revTPSS predicts that the (001) face of rutile germanium dioxide (P42/mnm) (7.2 Å film) (remark: doubtful: it includes the strain energy of another functional's geometry) has a surface energy γ of 2.24 J/m2. PBE+D3(BJ) predicts that the (11-20) face of rhombohedral ordered Ga0.5Al0.5Sb (R3m) (6.6 Å film) has a VBM depth below vacuum of 4.74 eV. r²SCAN+rVV10 gives CaFeOS (P63mc) (remark: not the ground state) a DOS near EF (about ±0.4 eV) of 0.469 states/eV per atom, a spin polarization ratio near the Fermi energy of -99.83 % and a maximum site-projected spin moment of 3.091 μ_B. GGA-PBEsol gives In3Ga3As5P (Cm) an excess enthalpy over a mechanical mixture of R3m InGaAs2 and R3m InGaP2 of 9.404 meV/atom. GGA-PBEsol predicts that monoclinic Hf2TiCo3Ge2Si (Pm) (remark: doubtful) has a maximum site-projected spin moment of 0.147 μ_B. PET-MAD-S 1.6 (machine-learned potential) predicts that the (11-20) face of trigonal Al3SbAs2 (P3m1) (6.3 Å film) has a surface energy γ of 0.75 J/m2. SevenNet-0 (machine-learned potential) predicts that the (110) surface of Fe3MnPtNi (P4mm) (3.6 Å film) has a surface energy γ of 1.50 J/m2. HSE06@PBE predicts that a neutral In-on-Ga antisite in InGaAl2N4 (Pm) (32-atom cell) has a theoretical widest DOS gap near the Fermi level EF of 2.790 eV and a theoretical HOMO-LUMO energy gap ΔEHL of 2.790 eV. GGA-PBEsol gives the (11-20) face of rhombohedral ordered In0.5Ga0.5P0.5As0.5 (R3m) (6.2 Å film) (remark: doubtful: it includes the strain energy of another functional's geometry) a surface energy γ of 0.74 J/m2. GGA-PBEsol predicts that the (010) surface of K4NaCl5 (Immm) (6.2 Å film) has a surface energy γ of 0.12 J/m2. GGA-PBEsol gives orthorhombic CoWP (Pnma) (remark: doubtful: it includes the strain energy of another functional's geometry) a formation enthalpy of -0.54 eV per atom. DFT-LDA predicts that the Cd_{Zn} defect in B2 MnZn (1 in 16) (remark: doubtful: it includes the strain energy of another functional's geometry) has a ΔE_sub of 0.86 eV. r²SCAN predicts that a sheet of 2H-MoTe2 (P63/mmc) (1 layer) has an electron effective mass m* of 0.56 m₀. GGA-PBE predicts that the neutral V_{Ti} defect in orthorhombic Pb3ZrTi2O9 (Cmm2) (30-atom cell, from the pure elements) (remark: doubtful) has an E_form of 12.05 eV. GGA-PBE predicts that the (11-20) face of hexagonal Nb3CN2 (P-6m2) (9.0 Å film) has a surface energy γ of 2.71 J/m2. BLYP+D3 predicts that the (11-20) face of 2H-silicon carbide (7.7 Å film, hydrogen-capped) has an electron affinity of 1.65 eV. GGA-PBEsol predicts that the Sn_{Sb} defect (next to 2 Al and 2 Ga) in orthorhombic GaAl2Sb3 (Imm2) (1 in 15) has a ΔE_sub of 0.83 eV. SevenNet-0 (machine-learned potential) predicts that Al substituting for Si (site 1 of 2) in Si3GeO8 (C2) (1 in 12) has a ΔE_sub of 1.55 eV. In the lab, Co (Fm-3m) shows a mean surface energy of 1.95 J/m² (solid-vapour, near melting point). MEAM (force field) predicts that the (111) surface of Co (Fm-3m) (8.0 Å film) has a surface energy γ of 2.09 J/m2. As measured, Si3N4 (cubic spinel, Fd-3m) has a band gap of 4.8 eV (powder, soft X-ray absorption and emission spectroscopy). SCAN predicts that β-silicon nitride has a theoretical widest DOS gap near the Fermi level EF of 4.880 eV and a theoretical HOMO-LUMO energy gap ΔEHL of 4.880 eV. r²SCAN gives the neutral V_{N} defect (next to 3 Ga and 3 Sc) in rhombohedral ordered Sc0.5In0.25Ga0.25N (R-3m) (32-atom cell, from the pure elements) an E_form of 3.62 eV. HSE06@PBE predicts that the (100) face of tetragonal GeSi5 (I-4m2) (7.7 Å film, hydrogen-capped) has a theoretical Eg of 1.88 eV. Experimentally, PtAs2 (Pa-3) has a formation enthalpy of -175.7 kJ/mol (powder, 298 K, torsion effusion decomposition pressures). GGA-PBE gives sperrylite (platinum diarsenide) a formation enthalpy of -0.49 eV per atom. DFT-LDA predicts that the (100) surface of TiMo (Cmmm) (11.1 Å film) has a work function φ of 3.29 eV.